{"formula": "bcc strontium", "xc": "PBE+D4", "volume [Å³ per atom]": 55.7, "measured": "Sr (Fm-3m): volume = 56.32 Å³/atom (diffraction)"}
{"formula": "HfSnS4", "sg": "P2/m", "xc": "PBE+D3(BJ)", "wavenumber of the lowest-lying optical phonon at the Brillouin zone centre (negative if imaginary) [cm^-1]": 45.09}
{"formula": "Cu2MgMn3O8", "sg": "R-3m", "xc": "LDA+U", "largest atomic spin magnetic moment [μ_B]": 3.244}
{"formula": "rutile HfO2", "sg": "P42/mnm", "xc": "DFT-PBEsol", "CBM effective mass [mₑ]": 0.72}
{"formula": "ordered Sb0.5P1.5Ga", "sg": "I-4m2", "xc": "DFT-PBEsol", "volume [Å³ per atom]": 23.0}
{"formula": "Pt2AuAg", "sg": "P2/m", "xc": "DFT-PBEsol", "volume [Å³ per atom]": 15.7}
{"formula": "CrPdOSe", "sg": "Pm", "case": "+1.5% uniaxial strain along [100]", "xc": "DFT (LDA)", "average DOS within approximately ±0.4 eV of the Fermi level [states/eV per atom]": 0.668, "largest atomic spin magnetic moment [μ_B]": 1.977, "strain energy per atom [meV/atom]": 0.977, "uniaxial normal stress (compression negative) [GPa]": 1.669}
{"formula": "Cu8SeS4Te3", "sg": "Cmm2", "xc": "DFT-PBEsol", "formation enthalpy [eV atom⁻¹]": 0.12}
{"formula": "CuSbOS", "sg": "R3m", "case": "pressurized to 4 GPa", "xc": "PBEsol+D3", "theoretical band-gap energy [eV]": 0.63}
{"formula": "Sc2GeSiO7", "sg": "Cm", "case": "under biaxial strain of -0.8% in the (001) plane", "xc": "DFT-PBE", "remark": "doubtful: it includes the strain energy of another functional's geometry", "strain energy per atom [meV/atom]": 4.073}
{"formula": "rhombohedral potassium metaniobate", "case": "uniaxially strained by -2% along [0001]", "xc": "HSE06@PBE", "theoretical band-gap energy [eV]": 4.16}
{"formula": "ordered Sc0.8Ga0.2N", "sg": "R-3m", "xc": "PBE+rVV10L", "CBM effective mass [mₑ]": 0.30}
{"formula": "tungstia", "sg": "Pm-3m", "xc": "DFT-PBEsol", "remark": "doubtful: it includes the strain energy of another functional's geometry", "energy relative to the P-421m phase [meV/atom]": 33.27}
{"formula": "fluorite-type PtSn2", "xc": "DFT-PBEsol", "elastic constant C44 [GPa]": 24.06}
{"formula": "CrMo3N2", "sg": "C2/m", "xc": "DFT-PBE", "volume [Å³ per atom]": 11.7}
{"formula": "Rb4SnO4", "sg": "P-1", "case": "uniaxially strained by +1% along [100]", "xc": "PBEsol0", "theoretical minimum direct energy gap [eV]": 4.382}
{"formula": "Na2CdVF7", "sg": "Imma", "xc": "PBE+U", "lattice parameter along the a axis [angstrom]": 7.704, "cell length b [angstrom]": 10.93, "unit cell dimension c [angstrom]": 7.828}
{"formula": "TiSiC2", "sg": "P6_3mc", "case": "uniaxially strained by -4.5% along [1-100]", "xc": "DFT-PBE", "volume [Å³ per atom]": 11.6}
{"formula": "In2AsN", "sg": "P-4m2", "case": "-2% biaxial strain in the (001) plane", "xc": "DFT (r2SCAN)", "perpendicular strain ε⊥ along the (001) normal [%]": 2.658}
{"formula": "CaGe2SiS5", "sg": "Cm", "xc": "HSE06@PBE", "theoretical band-gap energy [eV]": 1.14}
{"formula": "Pb3S2Se", "sg": "P-3m1", "xc": "PET-OMAD-S (machine-learned potential)", "volume [Å³ per atom]": 26.6}
{"formula": "In5NAs4", "sg": "I-4m2", "xc": "DFT-PBEsol", "formation enthalpy [eV atom⁻¹]": -0.05}
{"formula": "hcp copper", "xc": "DFT (r2SCAN)", "theoretical band-gap energy [eV]": 0.00, "measured": "Cu (phase not stated): band gap = 0 eV (a metal, no gap)"}
{"formula": "3C-SiC", "sg": "F-43m", "case": "-1% uniaxial strain along [001]", "xc": "DFT-PBE", "wavenumber of the lowest-lying optical phonon at the Brillouin zone centre (negative if imaginary) [cm^-1]": 778.4}
{"formula": "BaTiO2S", "sg": "Pmm2", "case": "under biaxial strain of -1.6% in the (010) plane", "xc": "DFT-PBEsol", "remark": "without LO-TO splitting", "highest Γ-point phonon frequency [cm^-1]": 761}
{"formula": "NaTlNiO2", "sg": "P2_1/c", "xc": "PBE+U", "largest atomic spin magnetic moment [μ_B]": 1.750}
{"formula": "BaMgSe2", "sg": "R-3m", "case": "pressurized to 6 GPa", "xc": "HSE06@PBE", "theoretical band-gap energy [eV]": 2.31}
{"formula": "GeBiGaTe4", "case": "sheet", "xc": "DFT-PBEsol", "remark": "doubtful", "work function [eV]": 4.84}
{"formula": "Ni", "sg": "Fm-3m", "xc": "DFT (LDA)", "net magnetic moment μ [μ_B/atom]": 0.61, "measured": "saturation moment per atom = 0.616 μB"}
{"formula": "ordered Ba0.5Sr0.5O", "sg": "R-3m", "xc": "DFT-PBE", "average ε∞": 4.082}
{"formula": "TiPtSi", "sg": "Pnma", "case": "+3% biaxial strain in the (001) plane", "xc": "MACE-MPA-0 (machine-learned potential)", "strain energy per atom [meV/atom]": 22.09, "mean biaxial stress (tension positive) [GPa]": 7.335}
{"formula": "ordered Ta0.5Nb0.5N", "sg": "P3m1", "case": "pressurized to 10 GPa", "xc": "DFT-PBEsol", "volume [Å³ per atom]": 12.3}